compound; symmetry; system; method; remark; result; measured
Sn4In2CuAg9; Cm; uniaxial strain ε = +1% along [100]; MACE-MPA-0 (machine-learned potential); -; volume 20.2 Å³/atom; -
ordered Rb0.5K0.5Cl; P4/mmm; -; PW91; -; volume 35.4 Å³/atom; -
Sc5Y2N7; R-3m; -; PET-OMat-S (machine-learned potential); -; bulk modulus 180 GPa; -
Cu3Au-type Ag3Au; -; at the lattice parameters of MgAg3; LDA; -; calculated band gap 0.00 eV; -
ordered In2S1.5Se1.5; P2/m; -; r2SCAN+D4; -; calculated band gap 0.51 eV; -
LiFe3; Pm-3m; -; GGA-PBEsol; -; "elastic constant C12 133.7 GPa; elastic constant C44 119.6 GPa; largest spin moment on one atom 1.935 μB; Poisson's ratio (Hill average) 0.320"; -
Nb2SrLi2O7; Cmcm; uniaxial strain ε = -0.5% along [010]; GGA-PBEsol; -; calculated band gap 1.78 eV; -
Sn2Ge2SSe3; Pm; at 2 GPa; PBE0@PBE; -; calculated band gap 1.25 eV; -
GeSb2Se4; -; atomically thin sheet; LDA (VWN); doubtful: the gap is so narrow that the bands may be crossed or inverted; calculated smallest direct gap 0.403 eV; -
ordered ReSe0.5S1.5; -; atomically thin sheet; RPBE; -; density of states within about 0.2 eV of the Fermi level 0.302 states/eV per atom; -
In3Sc2YN6; C2/m; biaxial ε_∥ = +0.5%, (010) plane; GGA-PBEsol; doubtful; electron effective mass 0.21 m_e; -
TaScP2; P-3m1; biaxial ε_∥ = +1%, (0001) plane; GGA-PBEsol; -; strain normal to the (0001) plane -0.835 %; -
LaVO3; R-3c; +1.5% shear strain between [11-20] and [1-100]; GGA-PBEsol; doubtful: the cell may not be fully relaxed; "energy relative to the unstrained cell 0.625 meV/atom; shear stress 1.141 GPa"; -
Ga6WTi; C2/m; -; LDA; doubtful: it includes the strain energy of another functional's geometry; formation energy -0.19 eV/atom; -
calcite-type SrCO3; R-3c; +1.5% uniaxial strain along [1-100]; HSE06@PBE; -; calculated smallest direct gap 6.696 eV; -
B2 ZnNi; -; uniaxial strain ε = -1.2% along [001]; GGA-PBE; -; volume 12.0 Å³/atom; unstrained ZnNi (Pm-3m): volume 12.30 Å³/atom (diffraction)
fluorite-type CoSi2; Fm-3m; -; GGA-PBE; -; "density of states within about 0.2 eV of the Fermi level 0.354 states/eV per atom; mean Fermi velocity 7.289 10⁵ m/s"; -
NbZr2HfO8; Pmm2; -; GGA-PBE; -; volume 11.3 Å³/atom; -
beta-Pb3P2O8; -; biaxial ε_∥ = +1%, (11-20) plane; rev-vdW-DF2; -; strain normal to the (11-20) plane -1.111 %; -
Fe2O3; R-3c; biaxial ε_∥ = -0.8%, (0001) plane; GGA-PBEsol; doubtful: the cells may be in different spin or electronic states, so their differences needn't come from the stated change; "lattice constant c 13.36 Å; density 6.247 g/cm³; mean distance to the nearest neighbour 1.865 Å; shortest distance from O to its first shell of neighbours 1.865 Å; longest distance from O to its first shell of neighbours 1.958 Å; strain normal to the (0001) plane 0.717 %"; "unstrained Fe2O3 (corundum, R-3c): a = 5.035, c = 13.72 Å; unstrained Fe2O3 (hematite, R-3c): density 5.26 g/cm³ (from specific gravity)"
PbGe7; P3m1; uniaxial strain ε = +2% along [0001]; AM05+SOC; -; density of states within about 0.2 eV of the Fermi level 0.159 states/eV per atom; -
SnGaSrH; P3m1; -; MACE-MPA-0 (machine-learned potential); without LO-TO splitting; highest zone-center phonon 1130 cm-1; -
SnSi5C6; P3m1; +0.8% uniaxial strain along [0001]; GGA-PBE; -; "lattice constant a 3.175 Å; lattice constant c 15.79 Å; density 3.989 g/cm³; mean distance to the nearest neighbour 1.915 Å; shortest distance from C to its first shell of neighbours 1.858 Å; longest distance from C to its first shell of neighbours 2.065 Å"; -
La2CoSnO6; Fm-3m; at 2.5 GPa; LDA; -; "density of states within about 0.2 eV of the Fermi level 0.155 states/eV per atom; largest spin moment on one atom 0.000 μB"; -